copper niobium selenide (P$\bar{4}$3m), on the lattice of Cu3NbS4 by MS2 → computed smallest direct gap 1.766 eV [measured: unstrained Cu3NbSe4 (P-43m): smallest direct gap 2.45 eV (powder, optical absorption)]
K2PtC2 (P-3m1), -1% biaxial strain in the (0001) plane by DFT (PBE) → volume 23.9 Å³ per atom
SnSiGe2 (C2/m), +2% biaxial strain in the (001) plane by PET-OMat-S (machine-learned potential) → volume 26.4 Å³ per atom
Al2PAs (R3m) by DFT (PBEsol) → formation energy -0.51 eV per atom
PdCuCoSn (Pmm2) by PET-OMat-S (machine-learned potential) → bulk modulus 125 GPa
Ga$_{3}$AlO$_{6}$ (Cm), +1.6% uniaxial strain along [010] by PET-MAD-S 1.6+D3(BJ) (machine-learned potential) → volume 10.2 Å³ per atom
Cd$_{4}$HgTe$_{5}$ (I$\bar{4}$) by DFT (PBEsol) → shear modulus (Hill average) 14.13 GPa, Young's modulus (Hill average) 38.08 GPa, elastic constant C11 56.94 GPa, elastic constant C12 31.76 GPa, elastic constant C13 35.86 GPa
GeSiO$_{4}$ (Fmmm), at 6 GPa by DFT (PBE) (remark: doubtful) → lattice constant a 5.436 Å, mean distance to the nearest neighbour 1.644 Å